First-principles data

formula	symmetry	functional	result	experimental value
orthorhombic BaMgF4 (barium magnesium tetrafluoride)	Cmc2_1	r2SCAN+rVV10	net spin moment 0.00 Bohr magnetons per atom	-
orthorhombic RbKBiAs	P2_12_12_1	r2SCAN+rVV10	theoretical E_gap 0.72 eV	-
Rb2NiC2	P-3m1	r2SCAN+rVV10	compression modulus 38 GPa	-
rhombohedral Hg2S2O6	R-3	r2SCAN	heat of formation -0.99 eV/atom	-
tetragonal Cs3Na2In3Br12	P-4m2	r2SCAN	density ρ 4.23 g/cc; E_hull (compound itself excluded from the hull) 27 meV atom⁻¹; cohesive energy 2.85 eV/atom	-
monoclinic Mn5O8	C2/m	HSE06	electronic band gap at the HSE06 level 1.83 eV	-
monoclinic Cs2SiTe3	C2/m	PBE	theoretical smallest direct band-gap energy Eg,dir 1.19 eV	-
orthorhombic BaCu2SiSe4	I222	r2SCAN+rVV10	net spin moment 0.00 Bohr magnetons per atom	-
tetragonal Li2PtH4	P4/mmm	r2SCAN	density ρ 5.44 g/cc; E_hull (compound itself excluded from the hull) -19 meV atom⁻¹; cohesive energy 3.08 eV/atom; density of states at the Fermi energy 0.05 per eV per atom	-
rhombohedral Cs2Ca3Ge8	R-3	HSE06	theoretical E_gap 1.30 eV	-
rhombohedral BFO	-	HSE06+D3	maximum magnetic moment on an individual atom 3.92 Bohr magnetons; volume magnetization μ0M 0.00 T; energy of the lowest non-ferromagnetic order relative to the ferromagnetic state -205 meV per magnetic atom	ordered moment = 4.11 μB (rhombohedrally distorted perovskite, single crystal, for Fe); BiFeO3 (R3c): saturation magnetisation = 0.03213 T (298 K, weak ferromagnetism of thin film, fields up to 10 kOe, VSM)
YMn2Ge2	I4/mmm	r2SCAN	magnitude of the spin polarization at the Fermi level 0.0 %	-